DFT results

formula & space group & case & method & remark & result & expt. \\
\hline
ordered In$_{0.8}$Al$_{0.2}$As$_{0.4}$P$_{0.6}$ & Imm2 & - & DFT-r2SCAN & - & theoretical energy band gap 0.97 eV & - \\
HfLaP$_2$ & R$\bar{3}$m & at the lattice parameters of SrHfP$_2$ & DFT-PBEsol & - & mean density of states in a window of roughly ±0.2 eV centred on E$_F$ 0.377 states/eV per atom; average Fermi velocity 6.464 10⁵ m/s; directionally averaged bare plasma frequency 4.732 eV; in-plane Drude plasma frequency 4.865 eV; c-axis Drude plasma frequency 4.454 eV; product of resistivity and electron mean free path, averaged over directions 15.61 10⁻¹⁶ Ω m² & - \\
AlZnAsSe & R3m & - & DFT-PBEsol & - & ε$_s$ 11.0 & - \\
Au3Ga2 & P-3m1 & - & DFT-PBEsol & - & formation enthalpy -0.17 eV/atom & - \\
AlIn$_5$P$_3$As$_3$ & P3m1 & - & PET-OMat-S (machine-learned potential) & - & shear modulus (VRH average) 29.78 GPa; E$_{VRH}$ 75.79 GPa; elastic tensor component C$_{11}$ 100.8 GPa; elastic tensor component C$_{12}$ 35.95 GPa; elastic tensor component C$_{13}$ 29.24 GPa; elastic tensor component C$_{33}$ 109.2 GPa & - \\
Al$_2$Ag$_2$Mg & C2/m & at p = 1.5 GPa & SCAN+rVV10 & - & cell volume per atom 16.8 Å³/atom & - \\
BaMnGe & P4/nmm & -1% biaxial strain in the (100) plane & DFT (LDA) & - & magnetic moment per atom 1.07 μB/atom & - \\
Ga$_2$Ir$_3$Sr & P6/mmm & - & SCAN & - & formation enthalpy -0.53 eV/atom & - \\
AlYGe & Cmcm & - & DFT-HSE06 & - & cell volume per atom 22.4 Å³/atom & volume = 20.31 Å³/atom (diffraction) \\
L12 TaRh3 & Pm-3m & +2.25% shear strain between [110] and [001] & DFT-r2SCAN & without LO-TO splitting & top zone-centre optical mode 239 cm⁻¹ & - \\
Cu$_4$Ni$_2$PtRh & Fmm2 & - & AM05 & - & mean density of states in a window of roughly ±0.4 eV centred on E$_F$ 1.108 states/eV per atom; spin polarization P close to the Fermi level -21.04 %; maximum local spin moment 0.457 μ_B & - \\
ordered In$_{0.75}$Ga$_{0.25}$BiS & P1 & - & r2SCAN+D3(BJ) & - & mass density 6.492 g cm⁻³; ⟨d$_{NN}$⟩ 2.584 Å; lattice constant a 6.480 Å; lattice parameter b 7.966 Å; c 8.064 Å; average distance from In to its 4 nearest neighbors 2.645 Å & - \\
LaAlCl6 & Fm-3m & - & PBEsol+SOC & - & cell volume per atom 32.4 Å³/atom & - \\
tetragonal SrC$_2$ & I4/mmm & +2.4% biaxial strain in (110), no Poisson relaxation & DFT-r2SCAN & - & theoretical energy band gap 2.12 eV & - \\
A15 Ti$_3$Sb & - & - & DFT-HSE06 & - & mean density of states in a window of roughly ±0.4 eV centred on E$_F$ 1.159 states/eV per atom; ω$_{max}$(Γ) of the simulation cell 342.4 cm⁻¹ & - \\
BaGaAlSe4 & P4/nbm & +0.75% biaxial strain in the (001) plane & rVV10 & - & lowest zone-center optical phonon frequency (negative if imaginary) 30.42 cm⁻¹ & - \\